Calculated properties

| Crystal | Symmetry | System | Theory | Remark | V/N [Å3/atom] | experiment |
|---|---|---|---|---|---|---|
| KZn4As3 | P4/mmm | - | PET-OMAD-S (machine-learned potential) | - | 21.1 | - |
| rhombohedral As2 Pb1 Si1 | No. 160 | - | PBE+D3(BJ) | - | 28.3 | - |
| orthorhombic Ba1 O6 Sr1 Zr2 | No. 38 | -1.5% biaxial strain parallel to (001) | rigid-ion Morse (force field) | doubtful | 14.3 | - |
| rhombohedral Ge1 O6 Sn1 Zn2 | No. 146 | - | SevenNet-0 (machine-learned potential) | - | 11.1 | - |
| tetragonal ordered Zr₀.₅Ti₀.₅O₂ | No. 115 | - | DFT-PBEsol | - | 10.4 | - |
| trigonal ordered Hg₀.₅Cd₀.₅Se | No. 156 | at 4 GPa | PBEsol+D3(BJ) | - | 26.1 | - |
| trigonal ordered ZnS₀.₅Se₀.₅ | No. 156 | -2.25% uniaxial deformation along [0001] | PET-OMat-S (machine-learned potential) | - | 21.6 | - |
| Pt4SiGe3 | Pm | +2% biaxial strain in the (001) plane | PET-MAD-S 1.6 (machine-learned potential) | - | 16.4 | - |
| MgGa2As2 | R-3m | - | DFT-PBE | - | 22.0 | - |
| hexagonal Co3 Pd1 | No. 187 | - | MACE-MPA-0 (machine-learned potential) | - | 12.2 | - |
| rhombohedral ordered Sn₀.₁₂₅Si₀.₈₇₅ | No. 160 | - | GFN1-xTB (tight binding) | - | 23.0 | - |
| β-PtAl | - | +0.75% biaxial strain parallel to (001) | DFT-r2SCAN | - | 14.4 | - |
| wurtzite BeO | P63mc | - | Tersoff (force field) | - | 7.4 | volume 6.90 Å³/atom (diffraction) |
| β-NaFeO2-type magnesium silicon nitride | - | - | DFT-PBEsol | - | 10.7 | - |
| monoclinic ordered TiSe₀.₇₅Te₁.₂₅ | No. 6 | - | r2SCAN+D3(BJ) | - | 25.7 | - |
| PtPdSn8 | C222 | -1% uniaxial strain along [100] | DFT-PBEsol | - | 23.3 | - |
| γ′-tetrairon mononitride | No. 221 | treated as non-magnetic | DFT-PBE | - | 9.8 | Fe4N (P-43m): volume 10.89 Å³/atom (diffraction) |
| tetragonal Al1 Ga1 Ge2 Mn2 | No. 99 | -2.4% biaxial strain parallel to (110) | MACE-MPA-0 (machine-learned potential) | - | 14.5 | - |
| cubic strontium zirconium trioxide | No. 221 | at 3 GPa | PET-MAD-S 1.6 (machine-learned potential) | - | 14.0 | SrZrO3 (Pnma) at ambient pressure: volume 13.79 Å³/atom (diffraction) |
| rhombohedral In1 N4 Sc1 Y2 | No. 160 | - | PET-MAD-S 1.6 (machine-learned potential) | - | 13.3 | - |
| cubic C8 Co5 | No. 216 | - | DFT-PBEsol | - | 10.8 | - |
| α-GeTe | R3m | +0.5% uniaxial strain along [11-20] | DFT (LDA) | - | 26.1 | unstrained GeTe (Fm-3m): volume 27.16 Å³/atom (diffraction) |
| K3RbNa4Se4 | P-43m | - | PET-OMat-S (machine-learned potential) | - | 34.0 | - |
| orthorhombic Pd3 Rb2 Se4 | No. 70 | - | DFT-PBEsol | - | 26.3 | - |
| tetragonal La1 Ni2 Sn2 | No. 139 | at 4 GPa | DFT (LDA) | - | 19.1 | - |
| chalcopyrite CuTlSe₂ | - | +0.75% biaxial strain parallel to (001) | MACE-MPA-0 (machine-learned potential) | - | 26.7 | unstrained CuTlSe2 (I-42d): volume 24.81 Å³/atom (diffraction) |
| rhombohedral ordered Ge₀.₇₅Si₀.₂₅ | No. 166 | - | Tersoff (force field) | - | 21.9 | - |
| orthorhombic Ca3 F8 Zn1 | No. 65 | - | DFT-PBE | - | 15.5 | - |
| BaSrTi2O6 | R3m | +1.5% biaxial strain in the (0001) plane | DFT-PBEsol | - | 12.6 | - |
| GeSi2O6 | C2 | -1% uniaxial strain along [100] | rigid-ion Morse (force field) | - | 13.7 | - |
| monoclinic Cu7 In3 | No. 5 | +1% uniaxial deformation along [010] | PET-OMAD-S (machine-learned potential) | - | 14.3 | unstrained Cu7 In3 (P-1): volume 14.67 Å³/atom (diffraction) |
| orthorhombic Fe1 In1 N1 P1 | No. 25 | -3% biaxial strain parallel to (001) | DFT-PBEsol | - | 14.8 | - |